DFT results

Formula; Space group; System; measured; Method; Remark; Result
AuNi3Sn4; P2/m, no. 10; -; -; DFT (PBEsol); -; mean distance from Ni to its 8 nearest neighbours 2.605 Å
PbAlS2F; P4/mmm, no. 123; O replacing F, with 16.7% oxygen; -; DFT (PBEsol); -; "lattice constant a 4.800 Å; lattice constant c 3.745 Å; mean distance from the doped site to its 2 nearest neighbours 1.773 Å; change in volume per atom 0.350 %"
Ti2VPt; Fm-3m, no. 225; neutral vanadium-site vacancy, supercell size: 32 atoms; -; DFT (PBEsol); -; "density of states within about 0.4 eV of the Fermi level 0.961 states/eV per atom; spin polarisation near the Fermi level -28.60 %; net spin moment of the cell 5.171 μB; largest spin moment on one atom 0.782 μB"
TaWMoS6; -; sheet; -; r2SCAN meta-GGA; -; work function 5.89 eV
Bi2S3; R-3m; sheet, 2 layers; -; rev-vdW-DF2; -; ionization potential 6.28 eV
GaS; R-3m, no. 166; isolated sheet, 3-layer-thick film; GaS (3-layer polytype, R-3m): band gap 2.55 eV (film, room-temperature photoluminescence); DFT-LDA; -; theoretical band gap 1.63 eV
HgZnSe2(11-20) slab; P3m1, no. 156; slab thickness = 8.5 Å; -; DFT (PBE); -; ionization potential 5.65 eV
HfTaTe4; P2/m, no. 10; isolated sheet, 2-layer-thick film; -; DFT (PBEsol); -; density of states within about 0.2 eV of the Fermi level 0.509 states/eV per atom
Mo4IrPt3; Pmm2; -; -; PET-MAD-S 1.6 (machine-learned potential); -; "shear modulus (Hill average) 141.2 GPa; Young's modulus (Hill average) 356.7 GPa"
fluorite SrF2; Fm-3m; (110) surface, 12.0 Å film; SrF2 (Fm-3m): ionisation energy 10.96 eV (printed as work function, counted from valence band top); HSE06@PBE; -; ionization potential 8.28 eV
Si5C(100) slab; I-4m2, no. 119; slab thickness 5.3 Å, H-passivated; -; PBE+D3; -; ionization potential 4.07 eV
TiPtSe2Te2; Pm; neutral Ti vacancy, 24-atom cell; -; PBE+D3(BJ); -; density of states within about 0.4 eV of the Fermi level 0.389 states/eV per atom
SrCu2O3; Cmmm; -; -; DFT-LDA; -; density of states within about 0.4 eV of the Fermi level 0.298 states/eV per atom
NiSi; Pmmn, no. 59; -; -; LDA (VWN); -; density of states within about 0.4 eV of the Fermi level 0.273 states/eV per atom
Hf2ZrTiO8; Pm, no. 6; Nb replacing Hf (site 1 of 2), substitution level 1/4; -; revPBE; -; "net spin moment of the cell 1 μB; largest spin moment on one atom 0.402 μB"
monoclinic GaAlO3; -; neutral Al-on-Ga antisite defect, supercell size: 30 atoms; GaAlO3 (alloy, R-3c): band gap 6.45 eV (film, XPS energy-loss onset); HSE06@PBE; -; "theoretical widest gap near the Fermi level 4.908 eV; theoretical gap between filled and empty levels 4.908 eV"
theta-Al2O3; -; -; band gap 7.4 eV (θ); DFT (PBEsol); -; theoretical band gap 4.70 eV
TiPtSTe3; Pm, no. 6; isolated sheet, 2-layer-thick film; -; DFT-LDA; doubtful; work function 4.70 eV
SiO2; Ima2, no. 46; neutral O-site vacancy (site 3 of 3), supercell size: 36 atoms; undoped SiO2 (phase not stated): band gap 9.0 eV (300 K); HSE06@PBE; -; "theoretical widest gap near the Fermi level 6.619 eV; theoretical gap between filled and empty levels 6.619 eV"
BaCuZnAs2; I-4m2, no. 119; Hf replacing Ba, substitution level 1/5; -; DFT (PBE); -; density of states within about 0.4 eV of the Fermi level 0.303 states/eV per atom
Ga3As2P(100) slab; I-4m2, no. 119; slab thickness = 4.0 Å; -; PBE0@PBE; -; electron affinity 2.97 eV
GaCl2(001) slab; Pnna, no. 52; slab thickness = 4.7 Å; -; DFT (PBEsol); -; ionization potential 6.90 eV
Sn3Se2S4; P-1, no. 2; isolated sheet, 2-layer-thick film; -; HSE06@PBE; -; theoretical band gap 2.03 eV
ZrTiSn2S8; P2, no. 3; isolated sheet, layer number N = 1; -; GLLB-SC; -; theoretical band gap 1.77 eV